DFT results

PBE0@PBE predicts that a nanosheet of WTe2 has an E_vac − E_VBM of 5.19 eV.
GGA-PBE predicts that NbInC2 (P3m1) (ordered, space group P3m1, 12% unlike pairs) (remark: doubtful: it includes the strain energy of another functional's geometry) has a formation energy of 0.59 eV atom⁻¹.
r²SCAN+D3(BJ) gives CsCl-type AuCs (uniaxially strained by -2.4% along [001]) a cell volume per atom of 37.2 Å^3/atom. Experiment gives unstrained AuCs (Pm-3m) a volume of 38.60 Å³/atom (293 K, diffraction).
revPBE predicts that AlSb (Cmcm) (uniaxially strained by -1.5% along [010]) has a near-Fermi-level density of states (DOS, window half-width ≈ 0.2 eV) of 0.399 states/eV per atom, an elastic strain energy of 0.256 meV per atom and a uniaxial tensile stress (negative in compression) of -0.228 GPa.
PET-OMAD-S (machine-learned potential) predicts that Sc3Ge2Cl (P-3m1) has a cell volume per atom of 20.2 Å^3/atom.
r²SCAN+D3(BJ) gives HgLiP (F-43m) ((111)-plane biaxial strain: +3%, cell clamped out of plane) an elastic strain energy of 14.44 meV per atom and an average in-plane normal stress (+ tensile, − compressive) of 3.879 GPa.
SevenNet-l3i5+D3(BJ) (machine-learned potential) gives GeSi2O6 (C222) a formation energy of -2.39 eV atom⁻¹.
r²SCAN gives Mo3WNb3 (R3m) ((0001) biaxial strain, ε = +2%) a near-Fermi-level density of states (DOS, window half-width ≈ 0.2 eV) of 0.752 states/eV per atom, an elastic strain energy of 13.87 meV per atom and an average in-plane normal stress (+ tensile, − compressive) of 6.442 GPa.
revPBE gives ordered Cd0.5Zn0.5Te (P3m1) a directionally averaged hole effective mass (harmonic mean) of 0.239 m0.
BLYP predicts that CuInH2O2 (P-4m2) (remark: doubtful) has a near-Fermi-level density of states (DOS, window half-width ≈ 0.2 eV) of 0.127 states/eV per atom.
GGA-PBE gives hexagonal GaN ((0001) biaxial strain, ε = -0.5%) a cell volume per atom of 11.8 Å^3/atom. As measured, unstrained GaN (P63mc) has a volume of 11.52 Å³/atom (diffraction).
GGA-PBEsol gives YAgCs2F6 (Fm-3m) a calculated energy gap of 3.14 eV.
PBEsol0 gives Al2ScBiO6 (I-42m) a calculated lowest direct bandgap of 4.439 eV.
PBE+D3(BJ) gives CdSn5O6 (Pmm2) a mass per unit volume of 6.484 g/cm3, an avg. NN distance r_NN of 2.195 Å, an a-axis length of 3.855 Å, a length of lattice vector b of 11.40 Å, a c of 4.671 Å and a mean distance between the cadmium site and the 4 closest atoms of 2.303 Å.
RPBE gives a nanosheet of PtSe2 a calculated energy gap of 1.33 eV.
r²SCAN+D3(BJ)-ATM gives TaK3O8 (I-42m) a static relative permittivity of 9.5.
MACE-MPA-0 (machine-learned potential) gives KSbO2 (R-3m) (remark: without LO-TO splitting) a top zone-centre optical mode of 319 cm⁻¹.
GGA-PBE gives ScYO3 (P63/mmc) a calculated lowest direct bandgap of 3.342 eV.
PET-OMat-S (machine-learned potential) gives NiHfSi (F-43m) (remark: without LO-TO splitting) a top zone-centre optical mode of 306 cm⁻¹.
WC predicts that ordered Hf0.75Zr0.25O2 (P-4m2) (remark: doubtful) has a directionally averaged hole effective mass (harmonic mean) of 1.238 m0.
GGA-PBEsol gives ordered CoPtGe0.5Si1.5 (Pm) a formation energy of -0.64 eV atom⁻¹.
PBE0@PBE gives alpha-Li2O a calculated energy gap of 7.30 eV. Experimentally, it has a band gap of 8.0 eV (single crystal).
MEAM (force field) gives 2H-AlN ((0001) biaxial strain, ε = -2.4%) (remark: without LO-TO splitting) a top zone-centre optical mode of 849 cm⁻¹. Measurements on AlN (F-43m) find a highest zone-centre phonon of 646 cm⁻¹ (film, infrared spectroscopic ellipsometry).
HSE predicts that NbVO5 (Cm) (+3% biaxial strain in the (001) plane) has a calculated energy gap of 3.05 eV.